First-principles data

Compound, Space group, System, Functional, Result, experiment
Fe4Pt, I4/mmm, -, r²SCAN, largest atomic moment 3.16 μB; magnetisation 2.23 T; size of the spin polarisation at Fermi level 61 %; lead of parallel spins over the best other order 9 meV per magnetic atom, -
sulvanite Cu3NbS4, P-43m, -, r²SCAN+rVV10, volume 20.1 Å³ per atom, "volume 20.80 Å³/atom (294 K, diffraction)"
Zr8Ru3Zn, P4/mmm, -, r²SCAN, mass that the first step takes up as H2 0.37 %, -
SrWN3, P2_1/c, (100) surface, r²SCAN, surface energy 0.78 J/m², -
Ta5N6, P6_3/mcm, -, r²SCAN, formation energy -1.31 eV per atom, -
MnC4N4H20Te2, P-1, -, r²SCAN+rVV10, volume 9.8 Å³ per atom, -
MgTe, F-43m, -, AFQMC on cohesion (against r²SCAN+rVV10), correction by AFQMC to the cohesive energy -0.13 eV per atom, -
K2B12H12, Fm-3, -, diffusion Monte Carlo on cohesion (with LDA's fixed nodes), cohesive energy by diffusion Monte Carlo 4.36 eV per atom, -
Mg4MnTe5, I-4, -, r²SCAN+rVV10, density 3.98 g/cm³; energy above competing phases 11 meV/atom; cohesive energy 3.24 eV/atom, -
SbI, C2/m, -, HSE06, calculated band gap 1.48 eV, -
Ca3NBr3, P2_1/m, -, r²SCAN+rVV10, volume 24.3 Å³ per atom, -
TiTa2C3, P-3m1, "double counting: fixed, bands: r2scan, kelvin: 600", "r²SCAN+DMFT at 600 K with a fixed double counting, paramagnetic", "paramagnet's gap by DMFT 0.0 eV; mass enhancement by DMFT 1.03; electronic heat capacity coefficient γ by DMFT, per formula unit 4.1 mJ/(mol K²); lasting local moment by DMFT 0.09 μB; instantaneous local moment by DMFT 1.485 μB", -
L11 PtCu, -, -, r²SCAN, formation energy -0.18 eV per atom, -
Li4Mn2Si3O10, C2/c, -, r²SCAN+U, density 3.02 g/cm³; energy above competing phases 18 meV/atom, -
vacancy-ordered double perovskite Cs2SnCl6, -, -, r²SCAN+rVV10, shear modulus 9 GPa; Young's modulus 22 GPa, -
KYC8O8, P4/mcc, -, HSE06, calculated band gap 3.71 eV, -
PdAs2, Pa-3, -, r²SCAN+rVV10, volume 18.1 Å³ per atom, volume 17.81 Å³/atom (diffraction)
Fe7Co, Im-3m, -, PBEsol+DMFT at 600 K with a fixed double counting, "magnetic ions' share of the states at the poorer edge of the gap by DMFT, taken as 0 if there is no gap or a wide band sets it 0.00 %", -
MgO, Fm-3m, -, r²SCANh, calculated band gap 6.64 eV, "band gap 7.8 eV (rock-salt, approximate)"
BaSi2-type BaGe2, -, -, r²SCANh, volume 30.6 Å³ per atom, BaGe2 (I41/amd): volume 27.76 Å³/atom (diffraction)
Ca3P14, P2_1/c, -, r²SCAN, density 2.38 g/cm³; energy above competing phases 40 meV/atom; cohesive energy 3.66 eV/atom, -
TiPt6Al, Fm-3m, -, r²SCAN, magnetic moment 0.00 μB per atom, -
CsBaPS4, Pnma, -, r²SCAN, volume 29.3 Å³ per atom, -
alpha-Sb2O3, -, -, r²SCAN+rVV10, volume 17.1 Å³ per atom, volume 17.10 Å³/atom (diffraction)
CaLuMn4Si4, P4/mmm, "double counting: fixed, kelvin: 600", "r²SCAN+DMFT at 600 K with a fixed double counting, paramagnetic", paramagnet's gap by DMFT 0.0 eV; largest instantaneous local moment along one axis by DMFT 2.74 μB, -
Fe8Co, I4/mmm, -, r²SCAN, largest atomic moment 2.87 μB; magnetisation 2.56 T; size of the spin polarisation at Fermi level 66 %; lead of parallel spins over the best other order 215 meV per magnetic atom, -
Sc4ZnS2, Cmcm, -, r²SCAN, bulk modulus 88 GPa, -
Ti2VIn, Fm-3m, -, r²SCAN, largest atomic moment 2.14 μB; magnetisation 0.31 T; size of the spin polarisation at Fermi level 19 %; lead of parallel spins over the best other order 148 meV per magnetic atom, -
hexagonal Y(OH)3, -, (12-30) surface, r²SCAN+rVV10, surface energy 0.58 J/m², -
Ta3V2B6, Cmmm, -, r²SCAN, magnetic moment 0.00 μB per atom, -
Fe6Ga, R-3m, -, PBEsol+DMFT at 600 K with a fixed double counting, "magnetic ions' share of the states at the poorer edge of the gap by DMFT, taken as 0 if there is no gap or a wide band sets it 0.00 %; mean lasting moment of the Fe atoms by DMFT 1.76 μB", -
SrMg3GeN4, Cm, -, HSE06, calculated band gap 2.42 eV, -